Simulation summary

compound; space group; case; method; remark; result; experimental value
MgGa2HfO6; R3; -; EV93; doubtful; harmonic mean of the directional hole effective masses 2.371 m_0; -
α-quartz O2Si; P3_221, No. 154; (0001)-plane biaxial strain: +2%, cell clamped out of plane; DFT-HSE06; -; calculated Eg 7.67 eV; unstrained O2Si (quartz, P3121): band gap = 9.0 eV (approximate)
PtS2Se2Sn; P-3m1, No. 164; biaxial ε∥ = -1%, (0001) plane; rVV10; -; cell volume per atom 22.7 Å³ per atom; -
CuPt4; I4/mmm, No. 139; -; EAM (force field); -; cell volume per atom 14.2 Å³ per atom; -
S2Ta; P-3m1, No. 164; keeping the TaSe2 lattice; DFT (LDA); -; "N(E) within ~0.2 eV of EF 0.634 states/eV per atom; average band velocity magnitude at EF 4.505 10⁵ m/s"; -
ordered ZnS0.2Se0.8; I4/mmm, No. 139; -; HSEsol; -; calculated Eg 0.00 eV; ZnS0.2Se0.8 (P63mc): band gap = 2.84 eV (nanostructure, UV-vis absorption edge)
AgInTe2; I-42d, No. 122; -; PET-OMAD-S (machine-learned potential); -; cell volume per atom 33.2 Å³ per atom; volume = 33.02 Å³/atom (diffraction)
Al5As4Bi3In2; R3m, No. 160; -; PET-OMat-S (machine-learned potential); -; "C44 20.19 GPa; ν (Hill average) 0.302; aggregate compressional wave velocity VP 3.759 km s⁻¹; polycrystalline shear wave velocity 2.004 km s⁻¹; elastic Debye temperature θD 216.5 K"; -
AsCdCl6Tl; P312, No. 149; -; DFT-PBEsol; -; "C13 14.54 GPa; C33 18.28 GPa; C44 8.09 GPa; ν (Hill average) 0.342; aggregate compressional wave velocity VP 2.727 km s⁻¹; polycrystalline shear wave velocity 1.337 km s⁻¹"; -
Pt2SrZr2; I4/mmm, No. 139; -; DFT-HSE06; -; calculated Eg 0.00 eV; -
EuZnSi; P63/mmc; -; DFT-r2SCAN; -; cell volume per atom 22.0 Å³ per atom; volume = 23.02 Å³/atom (diffraction)
Ca4LaMg; P4/mmm, No. 123; -; DFT-PBEsol; -; "C44 16.72 GPa; unscreened plasma energy averaged over polarisation directions 2.891 eV; in-plane Drude plasma frequency 3.262 eV; ωp ∥ c 1.947 eV; product of resistivity and electron mean free path, averaged over directions 16.93 10⁻¹⁶ Ω m²; (ρλ)_ab 14.26 10⁻¹⁶ Ω m²"; -